Computed values

* SnCd3S2Te2 in P4/mmm, 2 GPa: r2SCAN+SOC calculated band gap 0.00 eV
* Ta2O5 in Pmmn, +1% biaxial strain in the (100) plane: PBEsol calculated band gap 2.29 eV [measured: unstrained Ta2O5 (phase not stated): band gap = 3.85 eV (crystalline)]
* SnSi4C5 in P3m1: r²SCAN calculated band gap 1.28 eV
* Cu2SSe in P3m1, (100)-plane biaxial strain: -3%, cell clamped out of plane: PBE+D3(BJ) calculated band gap 0.00 eV
* Al2NP in P-6m2: HSE06 calculated band gap 1.28 eV
* TaSe4 in P4/mcc: SCAN calculated band gap 0.00 eV
* GaN in P-6m2: WC calculated band gap 0.00 eV [measured: GaN (2H, P63mc): band gap = 3.44 eV (direct)]
* Mo2Se3Te in P3m1, P3m1 site ordering, fraction of unlike pairs = 15%: LDA calculated band gap 0.30 eV [measured: Mo2Se3Te (alloy, P63/mmc): optical gap = 1.42 eV (1 layer, photoluminescence peak)]